DFT results

Q: What does r2SCAN give for β-iron tetraphosphide?
A: The phononic thermal conductivity κph parallel to the crystallographic a axis at 300 K from the BTE at the r2SCAN level is 57.96 W m⁻¹ K⁻¹, the κL along b at 300 K (r2SCAN, phonon BTE) is 47.53 W m⁻¹ K⁻¹, the lattice contribution to the c-axis thermal conductivity at 300 K from Boltzmann transport theory at the r2SCAN level is 42.71 W m⁻¹ K⁻¹, the thermal-conductivity-weighted median phonon mean free path at 300 K from r2SCAN BTE calculations is 119.3 nm, the mean κ_lat at 300 K with no phonon–isotope scattering (r2SCAN phonon BTE) is 49.80 W m⁻¹ K⁻¹ and the 4ph scattering rate Γ_4ph normalised by the total rate for heat-carrying modes at 300 K (BTE with r2SCAN force constants) is 2.9 %.

Task: estimate the r2SCAN result for triclinic Ga11O15N (space group P1).
Answer: phononic thermal conductivity κph parallel to the crystallographic a axis at 300 K from the BTE at the r2SCAN level 13.88 W m⁻¹ K⁻¹, κL along b at 300 K (r2SCAN, phonon BTE) 12.77 W m⁻¹ K⁻¹, lattice contribution to the c-axis thermal conductivity at 300 K from Boltzmann transport theory at the r2SCAN level 12.26 W m⁻¹ K⁻¹, thermal-conductivity-weighted median phonon mean free path at 300 K from r2SCAN BTE calculations 170.4 nm, mean κ_lat at 300 K with no phonon–isotope scattering (r2SCAN phonon BTE) 13.02 W m⁻¹ K⁻¹ and 4ph scattering rate Γ_4ph normalised by the total rate for heat-carrying modes at 300 K (BTE with r2SCAN force constants) 4.0 %

Q: What does r2SCAN give for cubic Sc4C3 (space group I-43d)?
A: The phononic thermal conductivity κph parallel to the crystallographic a axis at 300 K from the BTE at the r2SCAN level is 10.56 W m⁻¹ K⁻¹, the κL along b at 300 K (r2SCAN, phonon BTE) is 10.56 W m⁻¹ K⁻¹, the lattice contribution to the c-axis thermal conductivity at 300 K from Boltzmann transport theory at the r2SCAN level is 10.56 W m⁻¹ K⁻¹, the thermal-conductivity-weighted median phonon mean free path at 300 K from r2SCAN BTE calculations is 19.1 nm, the 4ph scattering rate Γ_4ph normalised by the total rate for heat-carrying modes at 300 K (BTE with r2SCAN force constants) is 12.2 % and the largest principal value of the r2SCAN BTE lattice thermal conductivity tensor at 300 K is 10.56 W m⁻¹ K⁻¹.

Task: estimate the r²SCAN+rVV10 result for trigonal Ge3TeSe2 (space group P3m1).
Answer: phononic thermal conductivity κph parallel to the crystallographic a axis at 300 K from the BTE at the r2SCAN level 2.55 W m⁻¹ K⁻¹, κL along b at 300 K (r2SCAN, phonon BTE) 2.55 W m⁻¹ K⁻¹, lattice contribution to the c-axis thermal conductivity at 300 K from Boltzmann transport theory at the r2SCAN level 1.23 W m⁻¹ K⁻¹, thermal-conductivity-weighted median phonon mean free path at 300 K from r2SCAN BTE calculations 7.8 nm, mean κ_lat at 300 K with no phonon–isotope scattering (r2SCAN phonon BTE) 2.14 W m⁻¹ K⁻¹ and 4ph scattering rate Γ_4ph normalised by the total rate for heat-carrying modes at 300 K (BTE with r2SCAN force constants) 10.4 %

Q: What does r²SCAN+rVV10 give for monoclinic tungsten sulfide selenide (space group Cm)?
A: The phononic thermal conductivity κph parallel to the crystallographic a axis at 300 K from the BTE at the r2SCAN level is 3.08 W m⁻¹ K⁻¹, the κL along b at 300 K (r2SCAN, phonon BTE) is 81.04 W m⁻¹ K⁻¹, the lattice contribution to the c-axis thermal conductivity at 300 K from Boltzmann transport theory at the r2SCAN level is 65.25 W m⁻¹ K⁻¹, the thermal-conductivity-weighted median phonon mean free path at 300 K from r2SCAN BTE calculations is 197.6 nm, the mean κ_lat at 300 K with no phonon–isotope scattering (r2SCAN phonon BTE) is 52.96 W m⁻¹ K⁻¹ and the 4ph scattering rate Γ_4ph normalised by the total rate for heat-carrying modes at 300 K (BTE with r2SCAN force constants) is 2.6 %.

Task: estimate the r2SCAN result for tetragonal Zr3Ba4O10 (space group I4/mmm).
Answer: phononic thermal conductivity κph parallel to the crystallographic a axis at 300 K from the BTE at the r2SCAN level 3.54 W m⁻¹ K⁻¹, κL along b at 300 K (r2SCAN, phonon BTE) 3.54 W m⁻¹ K⁻¹, lattice contribution to the c-axis thermal conductivity at 300 K from Boltzmann transport theory at the r2SCAN level 2.08 W m⁻¹ K⁻¹, thermal-conductivity-weighted median phonon mean free path at 300 K from r2SCAN BTE calculations 3.0 nm, mean κ_lat at 300 K with no phonon–isotope scattering (r2SCAN phonon BTE) 3.06 W m⁻¹ K⁻¹ and 4ph scattering rate Γ_4ph normalised by the total rate for heat-carrying modes at 300 K (BTE with r2SCAN force constants) 18.7 %

Task: estimate the r2SCAN result for tetragonal Ga2MgGeN4 (space group I-42m).
Answer: phononic thermal conductivity κph parallel to the crystallographic a axis at 300 K from the BTE at the r2SCAN level 91.07 W m⁻¹ K⁻¹, κL along b at 300 K (r2SCAN, phonon BTE) 91.07 W m⁻¹ K⁻¹, lattice contribution to the c-axis thermal conductivity at 300 K from Boltzmann transport theory at the r2SCAN level 91.73 W m⁻¹ K⁻¹, thermal-conductivity-weighted median phonon mean free path at 300 K from r2SCAN BTE calculations 322.3 nm, mean κ_lat at 300 K with no phonon–isotope scattering (r2SCAN phonon BTE) 99.33 W m⁻¹ K⁻¹ and 4ph scattering rate Γ_4ph normalised by the total rate for heat-carrying modes at 300 K (BTE with r2SCAN force constants) 2.4 %

As measured, C (Fd-3m) has a thermal conductivity of 2200 W/(m K) (300 K) and a thermal conductivity of 2000 W/(m K) (diamond, type I).
Q: What does r2SCAN give for C (space group Fd-3m)?
A: The phononic thermal conductivity κph parallel to the crystallographic a axis at 300 K from the BTE at the r2SCAN level is 2320.69 W m⁻¹ K⁻¹, the κL along b at 300 K (r2SCAN, phonon BTE) is 2320.69 W m⁻¹ K⁻¹, the lattice contribution to the c-axis thermal conductivity at 300 K from Boltzmann transport theory at the r2SCAN level is 2320.69 W m⁻¹ K⁻¹, the thermal-conductivity-weighted median phonon mean free path at 300 K from r2SCAN BTE calculations is 631.6 nm, the mean κ_lat at 300 K with no phonon–isotope scattering (r2SCAN phonon BTE) is 3327.66 W m⁻¹ K⁻¹ and the 4ph scattering rate Γ_4ph normalised by the total rate for heat-carrying modes at 300 K (BTE with r2SCAN force constants) is 1.0 %.

Task: estimate the r²SCAN+rVV10 result for Bi2MnTe4 (space group R-3m) (remark: without scattering by spins).
Answer: phononic thermal conductivity κph parallel to the crystallographic a axis at 300 K from the BTE at the r2SCAN level 1.75 W m⁻¹ K⁻¹, κL along b at 300 K (r2SCAN, phonon BTE) 1.75 W m⁻¹ K⁻¹, lattice contribution to the c-axis thermal conductivity at 300 K from Boltzmann transport theory at the r2SCAN level 0.66 W m⁻¹ K⁻¹, mean κ_lat at 300 K with no phonon–isotope scattering (r2SCAN phonon BTE) 1.40 W m⁻¹ K⁻¹ and largest principal value of the r2SCAN BTE lattice thermal conductivity tensor at 300 K 1.75 W m⁻¹ K⁻¹

Task: estimate the r2SCAN result for MgBeMn2Ga4Mo3O16 (space group P3m1) (remark: without scattering by spins).
Answer: phononic thermal conductivity κph parallel to the crystallographic a axis at 300 K from the BTE at the r2SCAN level 10.85 W m⁻¹ K⁻¹, κL along b at 300 K (r2SCAN, phonon BTE) 10.85 W m⁻¹ K⁻¹, lattice contribution to the c-axis thermal conductivity at 300 K from Boltzmann transport theory at the r2SCAN level 6.80 W m⁻¹ K⁻¹, mean κ_lat at 300 K with no phonon–isotope scattering (r2SCAN phonon BTE) 9.59 W m⁻¹ K⁻¹ and largest principal value of the r2SCAN BTE lattice thermal conductivity tensor at 300 K 10.85 W m⁻¹ K⁻¹

Task: estimate the r²SCAN+rVV10 result for rhombohedral Sn19Zn4Sr3Ba (space group R3c).
Answer: phononic thermal conductivity κph parallel to the crystallographic a axis at 300 K from the BTE at the r2SCAN level 0.50 W m⁻¹ K⁻¹, κL along b at 300 K (r2SCAN, phonon BTE) 0.50 W m⁻¹ K⁻¹, lattice contribution to the c-axis thermal conductivity at 300 K from Boltzmann transport theory at the r2SCAN level 0.62 W m⁻¹ K⁻¹, thermal-conductivity-weighted median phonon mean free path at 300 K from r2SCAN BTE calculations 36.1 nm, mean κ_lat at 300 K with no phonon–isotope scattering (r2SCAN phonon BTE) 0.54 W m⁻¹ K⁻¹ and 4ph scattering rate Γ_4ph normalised by the total rate for heat-carrying modes at 300 K (BTE with r2SCAN force constants) 8.0 %

Q: What does r²SCAN+rVV10 give for MgCd4Se5 (space group I-4)?
A: The phononic thermal conductivity κph parallel to the crystallographic a axis at 300 K from the BTE at the r2SCAN level is 4.50 W m⁻¹ K⁻¹, the κL along b at 300 K (r2SCAN, phonon BTE) is 4.50 W m⁻¹ K⁻¹, the lattice contribution to the c-axis thermal conductivity at 300 K from Boltzmann transport theory at the r2SCAN level is 3.78 W m⁻¹ K⁻¹, the thermal-conductivity-weighted median phonon mean free path at 300 K from r2SCAN BTE calculations is 173.2 nm, the mean κ_lat at 300 K with no phonon–isotope scattering (r2SCAN phonon BTE) is 4.31 W m⁻¹ K⁻¹ and the 4ph scattering rate Γ_4ph normalised by the total rate for heat-carrying modes at 300 K (BTE with r2SCAN force constants) is 22.4 %.

Q: What does r²SCAN+rVV10 give for Zn4TeSe3 (space group P-43m)?
A: The phononic thermal conductivity κph parallel to the crystallographic a axis at 300 K from the BTE at the r2SCAN level is 13.91 W m⁻¹ K⁻¹, the κL along b at 300 K (r2SCAN, phonon BTE) is 13.91 W m⁻¹ K⁻¹, the lattice contribution to the c-axis thermal conductivity at 300 K from Boltzmann transport theory at the r2SCAN level is 13.91 W m⁻¹ K⁻¹, the thermal-conductivity-weighted median phonon mean free path at 300 K from r2SCAN BTE calculations is 171.1 nm, the mean κ_lat at 300 K with no phonon–isotope scattering (r2SCAN phonon BTE) is 14.47 W m⁻¹ K⁻¹ and the 4ph scattering rate Γ_4ph normalised by the total rate for heat-carrying modes at 300 K (BTE with r2SCAN force constants) is 16.8 %.

Task: estimate the r2SCAN result for orthorhombic In2AgLa3Se8 (space group Cmc2_1).
Answer: phononic thermal conductivity κph parallel to the crystallographic a axis at 300 K from the BTE at the r2SCAN level 0.93 W m⁻¹ K⁻¹, κL along b at 300 K (r2SCAN, phonon BTE) 0.55 W m⁻¹ K⁻¹, lattice contribution to the c-axis thermal conductivity at 300 K from Boltzmann transport theory at the r2SCAN level 0.54 W m⁻¹ K⁻¹, thermal-conductivity-weighted median phonon mean free path at 300 K from r2SCAN BTE calculations 10.0 nm, mean κ_lat at 300 K with no phonon–isotope scattering (r2SCAN phonon BTE) 0.67 W m⁻¹ K⁻¹ and 4ph scattering rate Γ_4ph normalised by the total rate for heat-carrying modes at 300 K (BTE with r2SCAN force constants) 14.3 %

Q: What does r2SCAN give for triclinic Ta2PaB3O12 (space group P-1)?
A: The phononic thermal conductivity κph parallel to the crystallographic a axis at 300 K from the BTE at the r2SCAN level is 13.98 W m⁻¹ K⁻¹, the κL along b at 300 K (r2SCAN, phonon BTE) is 12.83 W m⁻¹ K⁻¹, the lattice contribution to the c-axis thermal conductivity at 300 K from Boltzmann transport theory at the r2SCAN level is 14.48 W m⁻¹ K⁻¹, the thermal-conductivity-weighted median phonon mean free path at 300 K from r2SCAN BTE calculations is 108.9 nm, the mean κ_lat at 300 K with no phonon–isotope scattering (r2SCAN phonon BTE) is 13.67 W m⁻¹ K⁻¹ and the 4ph scattering rate Γ_4ph normalised by the total rate for heat-carrying modes at 300 K (BTE with r2SCAN force constants) is 2.6 %.

Task: estimate the r2SCAN result for trigonal Al2InF9 (space group P321).
Answer: phononic thermal conductivity κph parallel to the crystallographic a axis at 300 K from the BTE at the r2SCAN level 3.28 W m⁻¹ K⁻¹, κL along b at 300 K (r2SCAN, phonon BTE) 3.28 W m⁻¹ K⁻¹, lattice contribution to the c-axis thermal conductivity at 300 K from Boltzmann transport theory at the r2SCAN level 5.18 W m⁻¹ K⁻¹, thermal-conductivity-weighted median phonon mean free path at 300 K from r2SCAN BTE calculations 13.5 nm, mean κ_lat at 300 K with no phonon–isotope scattering (r2SCAN phonon BTE) 3.91 W m⁻¹ K⁻¹ and 4ph scattering rate Γ_4ph normalised by the total rate for heat-carrying modes at 300 K (BTE with r2SCAN force constants) 9.9 %

Task: estimate the r²SCAN+rVV10 result for orthorhombic Sc2TeSe2 (space group Immm).
Answer: phononic thermal conductivity κph parallel to the crystallographic a axis at 300 K from the BTE at the r2SCAN level 7.40 W m⁻¹ K⁻¹, κL along b at 300 K (r2SCAN, phonon BTE) 7.60 W m⁻¹ K⁻¹, lattice contribution to the c-axis thermal conductivity at 300 K from Boltzmann transport theory at the r2SCAN level 4.40 W m⁻¹ K⁻¹, thermal-conductivity-weighted median phonon mean free path at 300 K from r2SCAN BTE calculations 27.9 nm, mean κ_lat at 300 K with no phonon–isotope scattering (r2SCAN phonon BTE) 6.57 W m⁻¹ K⁻¹ and 4ph scattering rate Γ_4ph normalised by the total rate for heat-carrying modes at 300 K (BTE with r2SCAN force constants) 14.8 %

Task: estimate the r2SCAN result for tetragonal BiSnRb (space group I-42d).
Answer: phononic thermal conductivity κph parallel to the crystallographic a axis at 300 K from the BTE at the r2SCAN level 0.29 W m⁻¹ K⁻¹, κL along b at 300 K (r2SCAN, phonon BTE) 0.29 W m⁻¹ K⁻¹, lattice contribution to the c-axis thermal conductivity at 300 K from Boltzmann transport theory at the r2SCAN level 0.28 W m⁻¹ K⁻¹, thermal-conductivity-weighted median phonon mean free path at 300 K from r2SCAN BTE calculations 22.0 nm, mean κ_lat at 300 K with no phonon–isotope scattering (r2SCAN phonon BTE) 0.29 W m⁻¹ K⁻¹ and 4ph scattering rate Γ_4ph normalised by the total rate for heat-carrying modes at 300 K (BTE with r2SCAN force constants) 10.9 %

Task: estimate the r²SCAN+rVV10 result for Be3PoTe2 (space group Imm2).
Answer: phononic thermal conductivity κph parallel to the crystallographic a axis at 300 K from the BTE at the r2SCAN level 45.00 W m⁻¹ K⁻¹, κL along b at 300 K (r2SCAN, phonon BTE) 30.26 W m⁻¹ K⁻¹, lattice contribution to the c-axis thermal conductivity at 300 K from Boltzmann transport theory at the r2SCAN level 31.76 W m⁻¹ K⁻¹, thermal-conductivity-weighted median phonon mean free path at 300 K from r2SCAN BTE calculations 140.2 nm, mean κ_lat at 300 K with no phonon–isotope scattering (r2SCAN phonon BTE) 47.31 W m⁻¹ K⁻¹ and 4ph scattering rate Γ_4ph normalised by the total rate for heat-carrying modes at 300 K (BTE with r2SCAN force constants) 8.0 %

Q: What does r2SCAN give for Ag2HgSiTe4 (space group Pc)?
A: The phononic thermal conductivity κph parallel to the crystallographic a axis at 300 K from the BTE at the r2SCAN level is 0.47 W m⁻¹ K⁻¹, the κL along b at 300 K (r2SCAN, phonon BTE) is 0.41 W m⁻¹ K⁻¹, the lattice contribution to the c-axis thermal conductivity at 300 K from Boltzmann transport theory at the r2SCAN level is 0.47 W m⁻¹ K⁻¹, the thermal-conductivity-weighted median phonon mean free path at 300 K from r2SCAN BTE calculations is 49.4 nm, the mean κ_lat at 300 K with no phonon–isotope scattering (r2SCAN phonon BTE) is 0.45 W m⁻¹ K⁻¹ and the 4ph scattering rate Γ_4ph normalised by the total rate for heat-carrying modes at 300 K (BTE with r2SCAN force constants) is 28.7 %.

Q: What does r2SCAN give for tetragonal TaMnCu6S8 (space group P-4m2) (remark: without scattering by spins)?
A: The phononic thermal conductivity κph parallel to the crystallographic a axis at 300 K from the BTE at the r2SCAN level is 5.21 W m⁻¹ K⁻¹, the κL along b at 300 K (r2SCAN, phonon BTE) is 5.21 W m⁻¹ K⁻¹, the lattice contribution to the c-axis thermal conductivity at 300 K from Boltzmann transport theory at the r2SCAN level is 5.48 W m⁻¹ K⁻¹, the mean κ_lat at 300 K with no phonon–isotope scattering (r2SCAN phonon BTE) is 5.34 W m⁻¹ K⁻¹ and the largest principal value of the r2SCAN BTE lattice thermal conductivity tensor at 300 K is 5.48 W m⁻¹ K⁻¹.

Q: What does r²SCAN+rVV10 give for Zn3Te2Se (space group Cc)?
A: The phononic thermal conductivity κph parallel to the crystallographic a axis at 300 K from the BTE at the r2SCAN level is 11.12 W m⁻¹ K⁻¹, the κL along b at 300 K (r2SCAN, phonon BTE) is 10.03 W m⁻¹ K⁻¹, the lattice contribution to the c-axis thermal conductivity at 300 K from Boltzmann transport theory at the r2SCAN level is 11.31 W m⁻¹ K⁻¹, the thermal-conductivity-weighted median phonon mean free path at 300 K from r2SCAN BTE calculations is 147.2 nm, the mean κ_lat at 300 K with no phonon–isotope scattering (r2SCAN phonon BTE) is 11.08 W m⁻¹ K⁻¹ and the 4ph scattering rate Γ_4ph normalised by the total rate for heat-carrying modes at 300 K (BTE with r2SCAN force constants) is 15.0 %.

Q: What does r2SCAN give for hexagonal Bi2SnMg4Ca (space group P6_3/mmc)?
A: The phononic thermal conductivity κph parallel to the crystallographic a axis at 300 K from the BTE at the r2SCAN level is 3.35 W m⁻¹ K⁻¹, the κL along b at 300 K (r2SCAN, phonon BTE) is 3.35 W m⁻¹ K⁻¹, the lattice contribution to the c-axis thermal conductivity at 300 K from Boltzmann transport theory at the r2SCAN level is 2.01 W m⁻¹ K⁻¹, the thermal-conductivity-weighted median phonon mean free path at 300 K from r2SCAN BTE calculations is 29.2 nm, the mean κ_lat at 300 K with no phonon–isotope scattering (r2SCAN phonon BTE) is 2.95 W m⁻¹ K⁻¹ and the 4ph scattering rate Γ_4ph normalised by the total rate for heat-carrying modes at 300 K (BTE with r2SCAN force constants) is 9.2 %.

Q: What does r2SCAN give for orthorhombic ZnSb2 (space group Pbca)?
A: The phononic thermal conductivity κph parallel to the crystallographic a axis at 300 K from the BTE at the r2SCAN level is 5.03 W m⁻¹ K⁻¹, the κL along b at 300 K (r2SCAN, phonon BTE) is 5.95 W m⁻¹ K⁻¹, the lattice contribution to the c-axis thermal conductivity at 300 K from Boltzmann transport theory at the r2SCAN level is 8.37 W m⁻¹ K⁻¹, the thermal-conductivity-weighted median phonon mean free path at 300 K from r2SCAN BTE calculations is 152.3 nm, the mean κ_lat at 300 K with no phonon–isotope scattering (r2SCAN phonon BTE) is 6.58 W m⁻¹ K⁻¹ and the 4ph scattering rate Γ_4ph normalised by the total rate for heat-carrying modes at 300 K (BTE with r2SCAN force constants) is 10.4 %.